Simulation summary

Formula & Space group & Case & Functional & Result & measured \\
\hline
LuFeCo & Imma, no. 74 & - & r2SCAN meta-GGA & ΔE$_{f}$ -0.19 eV/atom & - \\
TmNi2Sn & Fm-3m & - & r2SCAN meta-GGA & cell volume per atom 16.1 Å³ per atom & - \\
Li$_{2}$MnTeSe & R3m, no. 160 & - & r2SCAN meta-GGA & ρ 3.85 g cm⁻³; energy relative to competing phases 32 meV atom⁻¹; crystal binding energy relative to isolated atoms 3.30 eV/atom & - \\
Ba2MgReO6 & Fm-3m & - & r2SCAN meta-GGA & O$_{2}$ release energy 6.76 eV per molecule; mass loss as O$_{2}$ in the first decomposition step 8.3 % & - \\
KHg2 & Fd-3m & - & r2SCAN meta-GGA & ρ 8.14 g cm⁻³; energy relative to competing phases 59 meV atom⁻¹; crystal binding energy relative to isolated atoms 0.83 eV/atom; D(E$_{F}$) 0.45 per eV per atom & KHg2 (α, KHg2 type, orthorhombic, Imma): density = 7.95 g/cm³ \\
RbAl$_{3}$F$_{10}$ & P4/mbm, no. 127 & - & r2SCAN meta-GGA & net spin moment 0.00 Bohr magnetons per atom & - \\
Na$_{2}$Mg(CO$_{3}$)$_{2}$ & R$\bar{3}$, no. 148 & - & HSE06 hybrid DFT & cell volume per atom 10.5 Å³ per atom & volume = 10.52 Å³/atom (diffraction) \\
PdPtBr$_{4}$ & C2/c, no. 15 & - & HSE06 hybrid DFT & theoretical min. direct gap 1.66 eV & - \\
Rb$_{2}$Mg(CO$_{3}$)$_{2}$ & R$\bar{3}$m, no. 166 & - & r2SCAN+rVV10 & net spin moment 0.00 Bohr magnetons per atom & - \\
Sr$_{2}$MgO$_{2}$Cl$_{2}$ & C2/m, no. 12 & - & HSE06 hybrid DFT & theoretical min. direct gap 5.28 eV & - \\
Mg$_{2}$MnAs$_{2}$ & Ibam, no. 72 & - & DFT (PBE) & cell volume per atom 19.4 Å³ per atom & - \\
Ac2MoH6 & Fm-3m & - & r2SCAN meta-GGA & theoretical electronic band gap 0.25 eV & - \\
ilmenite silver bismuthate & - & - & r2SCAN meta-GGA & theoretical electronic band gap 0.00 eV & optical gap = 0.8 eV (diffuse reflectance) \\
MnO2 & Fd-3m & element: Na & the filling of voids (r2SCAN+U), in part estimated by learned potentials & energy above competing phases after full Na insertion 47 meV atom⁻¹ & - \\
Cs$_{2}$HgCdF$_{6}$ & Fm$\bar{3}$m, no. 225 & - & PBE0 & cell volume per atom 18.9 Å³ per atom & - \\
CaZn2N2 & P63/mmc & - & r2SCAN meta-GGA & theoretical electronic band gap 0.91 eV & CaZn2N2 (crystalline CaZn2N2, P-3m1): band gap = 1.9 eV (powder, 300 K, optical absorption) \\